We ran HSE06 on the (010) surface plane of orthorhombic vanadium titanium oxide V$_{2}$TiO$_{5}$ [#63] (9.6 Å thick film) and found that its largest local spin magnetic moment μ$_{spin}$ is 1.623 Bohr magnetons.
We ran r²SCAN on a neutral Ga monovacancy (V$_{Ga}$) (site 1 of 4) in monoclinic Al$_{2}$Ga$_{4}$N$_{5}$P [#8] (36-atom simulation cell) and found that its largest local spin magnetic moment μ$_{spin}$ is 0.483 Bohr magnetons.
When the (11$\bar{2}$0) surface plane of trigonal cesium scandium manganese bromide CsScMnBr$_{6}$ [#149] (3.4 Å thick film) is calculated with HSE06, the largest local spin magnetic moment μ$_{spin}$ is 4.527 Bohr magnetons.
When hexagonal perovskite rubidium cobalt trichloride is calculated with r²SCAN, the largest local spin magnetic moment μ$_{spin}$ is 2.625 Bohr magnetons. As measured, it has an ordered moment of 3.19 μB (for Co, 1.5 K, neutron powder diffraction).
When orthorhombic Co$_{2}$Cu$_{4}$Ba$_{4}$O$_{4}$SeS$_{3}$ [#38] is calculated with HSE06, the largest local spin magnetic moment μ$_{spin}$ is 2.607 Bohr magnetons.
When neutral N at an interstitial site (N$_{i}$) in cubic Ba$_{6}$Sr$_{2}$Pd intermetallic [#225] (36-atom simulation cell) is calculated with HISS, the largest local spin magnetic moment μ$_{spin}$ is 0.139 Bohr magnetons.
We ran GGA-PBEsol on triclinic MnAg$_{3}$P$_{2}$O$_{8}$ [#2] and found that its largest local spin magnetic moment μ$_{spin}$ is 3.306 Bohr magnetons.
We ran vdW-DF2 on tetragonal barium gadolinium palladium oxide BaGd$_{2}$PdO$_{5}$ [#127] and found that its largest local spin magnetic moment μ$_{spin}$ is 6.740 Bohr magnetons.